First-principles data

fcc Cu, (311) surface, 9.7 Å slab
functional: DFT (PBEsol)
workfunction: 4.63 eV
measured: work function = 4.42 eV ((311) face)